DFT results

LDA gives AuHg3SO in Pmm2 (remark: doubtful: it includes the strain energy of another functional's geometry) a ΔH_mix relative to AuHg3O2 (Pmma) and AuHg3S2 (Pmma) of 16.51 meV/atom. HSE06@PBE predicts that SrZnO2 in Pnma has a calculated minimum direct band gap of 3.969 eV. When SrZnO2 (Pnma) is measured, the band gap is 3.95 eV (nanostructure, optical absorption edge). B3LYP gives Ag2Nb4O11 in R3c a calculated width of the largest electronic gap close to E_F of 4.120 eV and a calculated energy of the lowest unoccupied state relative to the highest occupied state of 4.120 eV. In the lab, it shows a band gap of 3.1 eV. PET-OMat-S (machine-learned potential) gives Ga4AlP2As3 in R3m a K_0 of 66 GPa.